First-principles data

AlAgPd₂Li₄ in R3̄m
functional: PBEsol
formation energy: -0.3 eV atom⁻¹

In₂Sr₄PN in Amm2
functional: r2SCAN
remark: doubtful: the average over energy may be far from the value at the Fermi level itself, and can even change the other way
near-Fermi-level density of states (DOS, window half-width ≈ 0.2 eV): 0.453 states/eV per atom

BiIn₂Al₂As₂Sb in Pmm2, -3% strain applied along the [010] axis
functional: PET-OMat-S (machine-learned potential)
volume per atom: 30 Å³ per atom

InCu3O2 in P2, +3.6% biaxial strain in the (001) plane
functional: PBE
maximum distance from O to its first-shell neighbors: 1.903 angstrom
out-of-plane strain ε⊥ for the (001) orientation: -6.040 %

FeHfSr₂O₆ in Fm3̄m, spin-unpolarized
functional: PBE
unit-cell parameter a: 7.903 angstrom
mass per unit volume: 6.802 g/cm^3
average nearest-neighbor distance: 2.089 angstrom

BaZrP2O8 in P-3m1
functional: PET-OMat-S (machine-learned potential)
modulus of rigidity (Hill average): 36.72 GPa
Hill Young's modulus EH: 92.22 GPa
c11: 150.9 GPa
c12: 73.97 GPa
c13: 27.87 GPa
c33: 69.55 GPa

SnCuGa₂ in Pmm2
functional: PBEsol
formation energy: 0.0 eV atom⁻¹

LuBaNa₃Se₄ in P4̄3m, +1% strain applied along the [001] axis
functional: PBEsol
hole effective mass (harmonic mean over directions): 1.179 m_0
strain energy Es: 0.229 meV/atom
uniaxial stress (tension positive): 0.265 GPa

LaSiGeTaO8 in I-4m2, +1.5% biaxial strain in the (100) plane
functional: PBE
strain energy Es: 6.956 meV/atom
average in-plane stress (tensile positive): 5.685 GPa

Ga₂CuAgO₄ in P6̄m2
functional: MACE-MPA-0 (machine-learned potential)
c44: 26.17 GPa
Poisson's ratio (Voigt–Reuss–Hill average): 0.327
polycrystalline P-wave velocity: 5.610 km/s
transverse sound velocity vt of the polycrystalline aggregate: 2.847 km/s
Debye temperature ΘD from the average sound velocity: 414.8 K

CoNbTe₂, freestanding sheet, strained +2% along both in-plane axes
functional: PBE
vacuum work function: 4.5 eV

wurtzite GaP, +1.5% strain applied along the [11̄00] axis
functional: PBEsol
unit-cell parameter a: 3.870 angstrom
lattice parameter c: 6.302 angstrom
mass per unit volume: 4.132 g/cm^3
average nearest-neighbor distance: 2.355 angstrom
shortest Ga nearest-neighbour distance: 2.355 angstrom
maximum distance from Ga to its first-shell neighbors: 2.366 angstrom
expt.: GaP (P63mc): a = 3.842, c = 6.335 Å (nanostructure, synchrotron X-ray diffraction); unstrained GaP (F-43m): density 4.13 g/cm³ (theoretical density)